First-principles data

AlB2-type MgB2 (space group #191)
functional: linear response in PBEsol
electron-phonon coupling constant: 0.58
experiment: electron–phonon coupling constant 0.89 (polycrystal, 87.7% dense, by McMillan's formula, McMillan formula with Tc = 39 K)